Within DFT (PBE), CoAg2Al2 (space group R-3m) (spins alternating (0001) planes) is found to have a lattice constant a of 2.864 Å, a lattice constant c of 32.20 Å, a density of 7.161 g/cm³ and a mean distance to the nearest neighbour of 2.608 Å.
Within DFT (PBE), PtNi3Si4 (space group Pm, no. 6) (+1.5% uniaxial strain along [010]) is found to have a lattice constant a of 5.253 Å, a lattice constant b of 3.488 Å, a lattice constant c of 5.710 Å, a density of 7.673 g/cm³, a mean distance to the nearest neighbour of 2.322 Å and a shortest distance from Pt to its first shell of neighbours of 2.387 Å.
Within PBE+D3(BJ), MoReS4 (space group Cm, no. 8) (-2.4% uniaxial strain along [010]) is found to have a lattice constant a of 12.26 Å, a lattice constant b of 3.044 Å, a lattice constant c of 5.488 Å, a density of 6.737 g/cm³, a mean distance to the nearest neighbour of 2.385 Å and a shortest distance from S to its first shell of neighbours of 2.375 Å.
Within PBE+U, Eu5Au2Bi (space group I4/mcm, no. 140) is found to have a lattice constant a of 8.460 Å and a lattice constant c of 15.04 Å.
HfTi2VO8 (space group Cmmm) (-0.8% biaxial strain in the (010) plane) was studied in DFT-LDA, where its lattice constant a equals 6.432 Å, its lattice constant b equals 6.522 Å, its lattice constant c equals 5.884 Å, its density equals 6.097 g/cm³, its mean distance to the nearest neighbour equals 1.919 Å and its shortest distance from V to its first shell of neighbours equals 1.870 Å.
Within DFT (PBE), CoPdSi2 (space group P21) (+1% biaxial strain in the (001) plane) is found to have a lattice constant a of 4.687 Å, a lattice constant b of 4.710 Å, a lattice constant c of 4.596 Å, a density of 7.256 g/cm³, a mean distance to the nearest neighbour of 2.400 Å and a shortest distance from Pd to its first shell of neighbours of 2.434 Å.
Sr4Mn3P5 (space group Amm2, no. 38) was studied in DFT (PBE), where its lattice constant a equals 18.12 Å, its lattice constant b equals 4.159 Å and its lattice constant c equals 7.220 Å.
TaWCSi (space group R3m, no. 160) (+2% biaxial strain in the (0001) plane) was studied in DFT (PBE), where its lattice constant a equals 3.169 Å, its lattice constant c equals 19.16 Å, its density equals 12.11 g/cm³, its mean distance to the nearest neighbour equals 2.286 Å, its shortest distance from C to its first shell of neighbours equals 2.129 Å and its longest distance from C to its first shell of neighbours equals 2.187 Å.
SrRuO3 (space group Imma, no. 74) was studied in DFT (PBE), where its lattice constant a equals 5.567 Å, its lattice constant b equals 7.877 Å, its lattice constant c equals 5.661 Å, its density equals 6.333 g/cm³ and its mean distance to the nearest neighbour equals 2.100 Å. As measured, SrRuO3 (orthorhombic perovskite, Pnma) has a density of 6518 kg/m³, or 6.518 g/cm³.
Within DFT (PBE), Na3OBr (space group Pm-3m, no. 221) is found to have a lattice constant a of 4.608 Å, a density of 2.797 g/cm³ and a mean distance to the nearest neighbour of 2.495 Å. When Na3OBr (Pm-3m) is measured, a = 4.566 Å (295 K, powder X-ray diffraction).
Cd2SSe (space group P3m1, no. 156) (+1.5% uniaxial strain along [0001]) was studied in DFT (PBE), where its lattice constant a equals 4.271 Å, its lattice constant c equals 7.112 Å, its density equals 4.963 g/cm³, its mean distance to the nearest neighbour equals 2.607 Å, its shortest distance from Se to its first shell of neighbours equals 2.662 Å and its longest distance from Se to its first shell of neighbours equals 2.703 Å.
Er4NiIn (space group F-43m, no. 216) was studied in DFT (PBE), where its lattice constant a equals 13.42 Å.
Au4InSb (space group F-43m, no. 216) (at 6 GPa) was studied in DFT (PBEsol), where its lattice constant a equals 7.736 Å, its density equals 14.70 g/cm³, its mean distance to the nearest neighbour equals 2.892 Å, its shortest distance from Sb to its first shell of neighbours equals 3.207 Å, its longest distance from Sb to its first shell of neighbours equals 3.350 Å and its change in volume equals -4.326 %.
Within PBE+D3(BJ), PbGeAs2 (space group R3m, no. 160) is found to have a lattice constant a of 3.967 Å, a lattice constant c of 26.24 Å, a density of 5.987 g/cm³ and a mean distance to the nearest neighbour of 2.530 Å.
Within DFT (PBE), Ga5As3Sb2 (space group C2) is found to have a lattice constant a of 13.24 Å, a lattice constant b of 5.940 Å, a lattice constant c of 9.368 Å, a density of 5.192 g/cm³, a mean distance to the nearest neighbour of 2.534 Å and a β of the conventional cell of 134.8 °.
NdCoCu4In (space group Pnma) was studied in DFT (PBE), where its lattice constant a equals 8.407 Å, its lattice constant b equals 4.997 Å and its lattice constant c equals 10.62 Å.